{"formula": "KTl2LuF6", "sg": "I4/m", "xc": "r2SCAN", "volume [Å³/atom]": 19.0}
{"formula": "SrSn3Se4", "sg": "Pm", "xc": "r2SCAN+rVV10 shifted to the HSE06 gap", "refractive index at 589 nm (at 21° from c)": 4.15, "refractive index at 589 nm (at 23° from a)": 4.50, "refractive index at 589 nm (along b)": 4.86}
{"formula": "C14H10O2N2Cl2", "sg": "P-1", "xc": "r2SCAN+rVV10", "electron effective mass [m_e]": 4.90}
{"formula": "La6NiGe2S14", "sg": "P3", "xc": "r2SCAN", "electron effective mass [m_e]": 8.20}
{"formula": "P", "sg": "C2/m", "xc": "GW (G0W0 from r2SCAN)", "computed least direct gap [eV]": 4.54, "quasiparticle weight at valence top": 0.77, "quasiparticle weight at conduction bottom": 0.79, "lab value": "P (black phosphorus (orthorhombic), Cmce): band gap 0.33 eV (4.4 K, scanning tunneling spectroscopy)"}
{"formula": "Hf3Cu2Ga4", "sg": "Cm", "xc": "r2SCAN", "electrons per atom (filled shells, Ga 4p)": 2.5, "band centre from the Fermi level (filled shells, Ga 4p) [eV]": -3.43}
{"formula": "C18H14N2O3S", "sg": "P-1", "xc": "r2SCAN+rVV10", "distance to the next valence band [eV]": 0.07}
{"formula": "TlLuSiS4", "sg": "P2_12_12_1", "xc": "r2SCAN", "formation energy [eV/atom]": -1.31}
{"formula": "Mg3Pt12Zn", "sg": "P4/mmm", "xc": "r2SCAN", "interband ε2 (3 eV)": 12, "interband ε2 (5 eV)": 5.1}
{"formula": "pyrochlore La2Ir2O7", "xc": "r2SCAN", "log moment slope with log volume": 2.31, "hydrostatic bulk modulus [GPa]": 200}
{"formula": "BaPt3Ga5", "sg": "Cmcm", "xc": "r2SCAN", "states at Fermi level with spin-orbit coupling [per eV per atom]": 0.37}
{"formula": "Zn3SnSb3", "sg": "R-3", "xc": "r2SCAN+rVV10", "colour CIELAB (L*)": 81, "colour CIELAB (a*)": 0.00, "colour CIELAB (b*)": -3, "colour CIELAB (C*)": 3}
{"formula": "Ba5Sr2Ca5", "sg": "C2/m", "xc": "r2SCAN", "volume [Å³/atom]": 54.0}
{"formula": "BaNi2Cu", "sg": "R3m", "xc": "r2SCAN", "plasma frequency [eV]": 4.28, "rms Fermi velocity [×10⁵ m/s]": 5.03, "resistivity times mean free path [×10⁻¹⁶ Ω m²]": 15.2, "lowest plasma frequency [eV]": 2.42, "highest plasma frequency [eV]": 4.96, "resistivity times mean free path along best axis [×10⁻¹⁶ Ω m²]": 11.4}
{"formula": "Ti4V2C3As3", "sg": "C2/c", "xc": "r2SCAN", "electrons per atom (filled shells, As 4s)": 1.6, "band centre from the Fermi level (filled shells, As 4s) [eV]": -11.38, "electrons per atom (filled shells, As 4p)": 3.7, "band centre from the Fermi level (filled shells, As 4p) [eV]": -3.55}
{"formula": "Na3YU2Te6", "sg": "C2/m", "xc": "r2SCAN+rVV10", "electrons per atom (filled shells, Y 4d)": 1.8, "electrons per atom (filled shells, U 6d)": 2.0, "electrons per atom (filled shells, U 5f)": 3.2, "band centre from the valence band top (filled shells, U 5f) [eV]": -0.24, "electrons per atom (filled shells, Te 5s)": 1.7, "band centre from the valence band top (filled shells, Te 5s) [eV]": -11.18}
{"formula": "AuSiTe", "sg": "Pnma", "xc": "r2SCAN+rVV10", "field gradient Vzz (Si) [×10²¹ V/m²]": 2.34, "field gradient's asymmetry (Si)": 0.88, "field gradient Vzz (Te) [×10²¹ V/m²]": -41.1, "field gradient's asymmetry (Te)": 0.52}
{"formula": "Cs2Pt(IO3)6", "sg": "R-3", "xc": "r2SCAN", "shear modulus [GPa]": 18.4, "Young's modulus [GPa]": 44.8, "Poisson ratio": 0.22, "density [g/cm³]": 5.43, "hydrostatic bulk modulus [GPa]": 26.1, "universal anisotropy index": 0.39}
{"formula": "green phase BaY2CuO5", "xc": "r2SCAN+U", "volume [Å³/atom]": 13.7, "lab value": "volume 13.65 Å³/atom (diffraction)"}
{"formula": "Rb4AuO4", "sg": "I4/m", "xc": "HSE06", "computed band gap [eV]": 1.02}
{"formula": "LiTlNpF6", "sg": "P-31c", "xc": "r2SCAN+U", "energy above hull [meV/atom]": 86, "density [g/cm³]": 5.67}
{"formula": "Ag4SCl2", "sg": "P2_1/m", "xc": "r2SCAN+rVV10", "electron effective mass [m_e]": 0.46}
{"formula": "AgBi2SbS5", "sg": "Cmc2_1", "xc": "r2SCAN shifted to the HSE06 gap with spin–orbit coupling", "refractive index at 589 nm (along a)": 4.43, "refractive index at 589 nm (along b)": 4.43, "refractive index at 589 nm (along c)": 3.81}
{"formula": "Pt2TiSn", "sg": "Cmcm", "xc": "r2SCAN", "electrons per atom (filled shells, Sn 5p)": 2.7, "band centre from the Fermi level (filled shells, Sn 5p) [eV]": -4.02}